Simulation summary

1. RuAu3 [Pm-3m]: HISS+SOC calculated bandgap energy 0.00 eV
2. Ga2BAlN3P [Pm]: TASK calculated bandgap energy 1.67 eV
3. Ga2GeSe [I-42d]: HSE06 calculated bandgap energy 1.10 eV
4. zincblende strontium monoxide: HSEsol calculated bandgap energy 3.74 eV [expt.: SrO (Fm-3m): band gap = 5.7 eV]
5. rhombohedral tetraaluminium tricarbide [R-3m], [1-100] axis strained uniaxially by -1.5%: HSE06 calculated bandgap energy 1.98 eV [expt.: unstrained Al4C3 (R-3m): band gap = 2.3 eV (single crystal, optical absorption)]
6. Hg3Mg2Se5 [R3m]: r²SCANh calculated bandgap energy 0.63 eV
7. Tl2LiYI6 [Fm-3m]: HSE06 calculated bandgap energy 3.38 eV
8. Ag2CdSiSe4 [I-42m]: LMBJ calculated bandgap energy 1.40 eV
9. theta-aluminum(III) oxide [C2/m], -2% equibiaxial strain in (001): HSE06 calculated bandgap energy 6.79 eV [expt.: unstrained Al2O3 (θ, C2/m): band gap = 7.4 eV]
10. IrSbP [P21/c], +3% equibiaxial strain in (001): DD-RSH-CAM+SOC calculated bandgap energy 0.94 eV
11. Ga3BP3Sb [P3m1]: HSE06 calculated bandgap energy 0.00 eV
12. Mg3CdZn2S6 [P3m1]: HSE06 calculated bandgap energy 3.01 eV